Computed values

- Mn₂MoSi [Fm-3m]: isotropic Eliashberg theory in r2SCAN Tc obtained from the isotropic Eliashberg equations with the r²SCAN functional 0.0 K
- Ti₄GeN₃ [P6₃/mmc]: isotropic Eliashberg theory in r2SCAN Tc obtained from the isotropic Eliashberg equations with the r²SCAN functional 3.7 K
- Sc2TiN3 [I4/mmm]: isotropic Eliashberg theory in r2SCAN Tc obtained from the isotropic Eliashberg equations with the r²SCAN functional 1.3 K
- CaPd₄Si₂ [P4₂/mnm]: isotropic Eliashberg theory in r2SCAN Tc obtained from the isotropic Eliashberg equations with the r²SCAN functional 0.2 K
- orthorhombic RuB₂: isotropic Eliashberg theory in r2SCAN Tc obtained from the isotropic Eliashberg equations with the r²SCAN functional 0.5 K; vs measured: superconducting temperature 1.5 K (by magnetic susceptibility, on a polycrystal)
- LiRuGe [Cmcm]: isotropic Eliashberg theory in r2SCAN Tc obtained from the isotropic Eliashberg equations with the r²SCAN functional 0.0 K
- MgPd₂ [Pnma]: isotropic Eliashberg theory in r2SCAN Tc obtained from the isotropic Eliashberg equations with the r²SCAN functional 0.0 K
- NiCo2S4 [Fd-3m]: isotropic Eliashberg theory in r2SCAN Tc obtained from the isotropic Eliashberg equations with the r²SCAN functional 0.0 K